DFT results

Al3GaO4 (C2) by HSE => average volume per atom 13 A^3/atom
Ag2Cu5 (R-3m) by r²SCAN => average volume per atom 13 A^3/atom
Cs3KS2 (P-4m2) by BEEF-vdW => average volume per atom 45 A^3/atom
In3NPSb (Cm) by r²SCAN => average volume per atom 25 A^3/atom
mixed-valence perovskite CsAuI3 by PET-MAD-S 1.6 (machine-learned potential) => average volume per atom 42 A^3/atom; vs experiment: volume 41.49 Å³/atom (297 K, diffraction)
VGaF6 (P-1) by GGA-PBEsol => average volume per atom 12 A^3/atom
Ti2TaVN2 (P4mm) by SevenNet-0 (machine-learned potential) => average volume per atom 12 A^3/atom
In2SnSiO6 (P31m) by HSE => average volume per atom 15 A^3/atom
Sc2PBi (R-3m) by PET-OMAD-S (machine-learned potential) => average volume per atom 22 A^3/atom
ScZnIn (P6_3mc) by r²SCAN => average volume per atom 20 A^3/atom
RuPd7Pt (Imm2) by vdW-DF2 (remark: doubtful: the cells may be in different spin or electronic states, so their differences needn't come from the stated change) => average volume per atom 17 A^3/atom
LuH2O2Cl (P2_1/m) by HSE => average volume per atom 12 A^3/atom; vs experiment: volume 11.46 Å³/atom (140 K, diffraction)